Simulation summary

dolomite calcium magnesium dicarbonate, chlorine-on-oxygen substitution (Cl(O)) by r2SCAN with HSE06 band edges => (+/0) level relative to the valence band maximum 4.28 eV, (+/0) level's depth below the conduction band minimum 2.93 eV, (0/-) level relative to the valence band maximum 4.58 eV, (0/-) level's depth below the conduction band minimum 2.63 eV
B2 YMg in Pm-3m, (111) surface, ending in Mg over Y and, on the other side, ending in Y over Mg by r2SCAN => surface energy averaged over both terminations 1.20 J/m², mean direction-averaged surface stress (tensile positive) 0.4 N/m
Zn3BeO4 in Pmn21, orthorhombic, lithium-on-beryllium substitution (Li(Be)) by r2SCAN with HSE06 band edges (remark: further charges may be stable) => (0/-) level relative to the valence band maximum 0.80 eV, (0/-) level's depth below the conduction band minimum 2.68 eV
CdTe, Mn migration by the interstitial mechanism, zinc-blende, charge +2, unpaired electrons: 5 by r2SCAN (remark: The lowest form's or the saddle's largest moves, in the smaller cell and then in HSE06, add up to over 0.8 Å, so HSE06's value is less sure; this method missed its lab check) => activation energy for 3D migration 0.60 eV
ZrSeS2 in P21/m, monoclinic, (001) facet, terminated by 2 S over Zr by r2SCAN+rVV10 => surface formation energy 0.2 J/m²
dipotassium fluorophosphate in Pnma, orthorhombic, (101) facet, terminated by F over F, from the bulk band edges by HSE06 => ionization potential (IP) 7.1 eV
3C-carborundum, interstitial tantalum (Ta(i)) diffusion, q = +1 by r2SCAN (remark: r2SCAN's barrier changed by -0.30 eV from the smaller supercell to the larger, so it may not be converged in the cell's size; In r2SCAN, at the lowest form, the triplet lies only +0.33 eV from the closed shell before it relaxes, and it has a path only in the smaller cell) => migration barrier for 3D diffusion 1.24 eV
wurtzite ZnO in P63mc, vacancy of O next to interstitial H by HSE06 => total magnetisation (charge state +3) 0 Bohr magnetons
cubic indium monophosphide in F-43m, cubic, oxygen–selenium defect pair (O(P)–Se(P)) by r2SCAN => lowest total energy found for defects 5.91 Å apart minus that of the nearest pair in the +2 charge state -0.07 eV
wurtzite BeO in P63mc by r2SCAN => cell volume per atom 7 Å^3/atom [experiment: volume 6.90 Å³/atom (diffraction)]
sodium uranate(V) in Pnma, orthorhombic, (001) facet, terminated by 2 O over O, from the bulk band edges by HSE06 => ionization potential (IP) 5.7 eV
RuPSe in P21/c, monoclinic, hydrogen interstitial defect (H(i)) by r2SCAN with HSE06 band edges (remark: further charges may be stable) => (+/-) level relative to the valence band maximum 0.76 eV, (+/-) level's depth below the conduction band minimum 0.05 eV
half-Heusler ScPtSb in F-43m, cubic, antimony monovacancy (V(Sb)) by r2SCAN with HSE06 band edges (remark: further charges may be stable) => (0/-) level relative to the valence band maximum 0.26 eV, (0/-) level's depth below the conduction band minimum 0.68 eV, (-/2-) level relative to the valence band maximum 0.49 eV, (-/2-) level's depth below the conduction band minimum 0.45 eV
KTbS2 in R-3m, rhombohedral, phosphorus-on-sulfur substitution (P(S)) by HSE06 (remark: further charges may be stable; 4f levels left out) => (3+/+) level relative to the valence band maximum 0.71 eV, (3+/+) level's depth below the conduction band minimum 2.48 eV, (+/0) level relative to the valence band maximum 1.12 eV, (+/0) level's depth below the conduction band minimum 2.08 eV, (0/-) level relative to the valence band maximum 1.29 eV, (0/-) level's depth below the conduction band minimum 1.91 eV
W2MoSe2S4 in P-6m2, hexagonal, fluorine-on-sulfur substitution (F(S)), site 2h at 1/3 2/3 0.41 by r2SCAN+rVV10 with HSE06 band edges => number of unpaired electrons in the +1 charge state 0.00, number of unpaired electrons in the 0 charge state 1, number of unpaired electrons in the -1 charge state 0.00
manganese(II) carbodiimide in R-3m, rhombohedral, (01-12) facet, terminated by N over MnC, from the bulk band edges by r2SCAN => ionization potential (IP) 4.6 eV